MgSc2Au4In, (11-20) film, about 12 Å thick ({110} on the underlying cubic axes), with Sn for the outermost In / r2SCAN / work function Φ 4.02 eV
Pt3Ni5Ge5Si3 (Cm) / LDA / density of states N(E) averaged over approximately EF ± 0.4 eV 0.327 states/eV per atom
Ba3Ru2O7 (I4/mmm), neutral Ba vacancy (9-fold site), 24-atom cell / r2SCAN (remark: doubtful) / total spin magnetic moment of the cell 10.43 Bohr magnetons
Hf2MnIr (Fm-3m, No. 225) / HSE06 / density of states N(E) averaged over approximately EF ± 0.4 eV 0.116 states/eV per atom
Ti2Co2Ni2GaAl (P-4m2), neutral Ti vacancy (site 2 of 2), 32-atom cell, from the pure elements / r²SCAN+rVV10 (remark: doubtful: it includes the strain energy of another functional's geometry) / defect formation enthalpy ΔHf 3.63 eV
Be4CoAl (F-43m, No. 216) / HSE06 / computed largest gap near EF 0.671 eV / computed E_LUMO − E_HOMO 0.671 eV
ordered ReS0.5Te1.5 (P-1, No. 2), free-standing 2D crystal, 2L / r²SCAN+D3(BJ)-ATM / CBM depth below vacuum 4.04 eV
Ba2TiMoO6 (I4/mmm), Cl substituting for O, 1 in 18 / PBEsol / density of states N(E) averaged over approximately EF ± 0.4 eV 0.371 states/eV per atom
(001) NbPtGe surface (Pnma, No. 62), film 3.7 angstroms in thickness / PBEsol / computed electronic band gap 0.00 eV; vs experimental value: bulk NbPtGe (Pnma): band gap = 0 eV (metallic, no gap)
Hf2Zr2MoC5 (R3m, No. 160), neutral Hf-on-Zr antisite (Hf_Zr) (site 1 of 2), 30-atom supercell, elemental reference states / r2SCAN (remark: doubtful: the cells may differ in a second way, such as a distortion that only some of them made, so their differences needn't come from the stated change) / defect formation enthalpy ΔHf -0.19 eV
Cd2ZnSSe2 (P3m1), (11-20) surface, 6.2 Å film / r²SCAN+D4 / computed electronic band gap 2.13 eV
Sn2HgSe3 (C2/c, No. 15) / MS1 / enthalpy of formation -0.24 eV per atom
Nb2V3Al (R-3m), W substituting for V, 1 in 12 / HSE06 / density of states N(E) averaged over approximately EF ± 0.4 eV 0.740 states/eV per atom
MgCdSn4O6 (Cm, No. 8), neutral Sn vacancy (V_Sn) (site 4 of 4), 36-atom supercell, elemental reference states / r²SCAN+rVV10 (remark: doubtful: it includes the strain energy of another functional's geometry) / defect formation enthalpy ΔHf 2.51 eV
(110) ScZrRuIn surface (P4mm, No. 99), film 6.8 angstroms in thickness / PBEsol / work function Φ 4.11 eV
(010) La2PdNiCu surface (P21/m, No. 11), film 8.3 angstroms in thickness / HSE06 / work function Φ 2.81 eV